Simulation summary

| Compound | Space group | Case | Theory | Remark | Highest-frequency Γ mode without LO–TO splitting [1/cm] | expt. |
|---|---|---|---|---|---|---|
| MgZnPb₂Br₈ | C2/m | ε_[010] = -3%, uniaxial | HSE06+D3(BJ) | without LO-TO splitting | 244 | - |
| ZnWO₄ | P2/c | - | HSE | without LO-TO splitting | 927 | highest zone-centre phonon 906 cm⁻¹ (Raman spectroscopy) |
| Mg2V2O7 | C2/m | -1.5% biaxial strain in the (100) plane, other dimensions held | r²SCAN | without LO-TO splitting | 953 | - |
| CaLi2Zn2 | I4/mmm | on the lattice of CaCu2Zn2 | PET-OMat-S (machine-learned potential) | without LO-TO splitting | 435 | - |